Calculated properties

According to PET-OMat-S (machine-learned potential), rhombohedral CrCo₃ (space group R3̄m) has a bulk modulus of 162 GPa.
According to LDA, monoclinic Ga₃AlN₄ (space group Pm) (under 16 GPa) has a volume of 10.2 Å³/atom.
According to GFN1-xTB (tight binding), WMoS2Se2 (space group P-6m2) (-1% uniaxial strain along [1-100]) (remark: doubtful: it relaxed to a cell whose proportions differ from the given one's by over 8%) has a volume of 18.0 Å³/atom.
According to PBE+U, rock-salt MnO (space group Fm-3m) (remark: not the ground state) has a net magnetic moment of 2.50 μB/atom.
At the GFN1-xTB (tight binding) level, hexagonal WMoSe₄ (space group P6̄m2) ((0001) biaxial strain, ε = +0.5%) shows a mean electron effective mass of 1.02 m_e.
According to PET-OMat-S (machine-learned potential), monoclinic Hf₃Ti₅N₈ (space group P2/m) has a shear modulus (Hill average) of 146.2 GPa, a Young's modulus (Hill average) of 367.8 GPa, a Poisson's ratio (Hill average) of 0.258, a longitudinal speed of sound in a polycrystal of 7.135 km/s, a transverse speed of sound in a polycrystal of 4.076 km/s and an elastic Debye temperature of 616.6 K.
According to r²SCAN, cubic lead(II) titanate (space group Pm3̄m) (remark: doubtful) has a mean electron effective mass of 0.72 m_e.
At the GGA-PBEsol level, orthorhombic monostrontium ruthenate (space group Imma) (+3% [010]/[100] shear strain) shows a density of states within about 0.2 eV of the Fermi level of 0.489 states/eV per atom, a spin polarisation near the Fermi level of -20.27 %, a largest spin moment on one atom of 0.966 μB, an energy relative to the unstrained cell of 0.382 meV/atom and a shear stress of 0.609 GPa. Experimentally, unstrained SrRuO3 (Pnma) has an ordered moment of 1.4 μB (for Ru, neutron powder diffraction).